Computed values

[DFT-PBEsol] w-BN (P63mc), +1.5% biaxial strain in the (10-10) plane (remark: without LO-TO splitting): maximum zone-center phonon frequency (no LO-TO splitting) = 1097 cm-1 [experimental value: unstrained BN (hexagonal, AA' stacking, P63/mmc): highest zone-centre phonon = 1366 cm⁻¹ (Raman spectroscopy)]
[PET-OMat-S (machine-learned potential)] Mo6PtAl (Pm-3) (remark: without LO-TO splitting): maximum zone-center phonon frequency (no LO-TO splitting) = 332 cm-1
[PET-OMat-S (machine-learned potential)] ordered Al₀.₅In₀.₅N (R3̄m) (remark: without LO-TO splitting): maximum zone-center phonon frequency (no LO-TO splitting) = 584 cm-1
[revPBE] rock-salt lanthanum monoantimonide (Fm3̄m) (remark: without LO-TO splitting): maximum zone-center phonon frequency (no LO-TO splitting) = 119 cm-1
[DFT-PBE] CsBa₂PCl₂ (P6̄m2) (remark: without LO-TO splitting): maximum zone-center phonon frequency (no LO-TO splitting) = 236 cm-1
[DFT-PBEsol] beryllium selenate (I4̄) (remark: without LO-TO splitting): maximum zone-center phonon frequency (no LO-TO splitting) = 872 cm-1
[optB88-vdW] L12 MgAg3 (Pm-3m), +1% biaxial strain in the (001) plane (remark: without LO-TO splitting): maximum zone-center phonon frequency (no LO-TO splitting) = 214 cm-1
[PBE+D3(BJ)] WSTe (R3m), under biaxial strain of +1% in the (0001) plane (remark: without LO-TO splitting): maximum zone-center phonon frequency (no LO-TO splitting) = 388 cm-1
[MACE-MPA-0 (machine-learned potential)] In₄Ga₂P₃As₃ (Cm) (remark: without LO-TO splitting): maximum zone-center phonon frequency (no LO-TO splitting) = 334 cm-1
[DFT-PBE] TiRuIrAl (P4mm) (remark: without LO-TO splitting): maximum zone-center phonon frequency (no LO-TO splitting) = 401 cm-1
[PET-OMAD-S (machine-learned potential)] tungsten(IV) telluride, isolated sheet, ε_biax = +1% in plane (remark: without LO-TO splitting): maximum zone-center phonon frequency (no LO-TO splitting) = 241 cm-1
[DFT-PBEsol] beta-trisilicon tetranitride (remark: without LO-TO splitting): maximum zone-center phonon frequency (no LO-TO splitting) = 1041 cm-1 [experimental value: highest zone-centre phonon = 1047 cm⁻¹ (Raman)]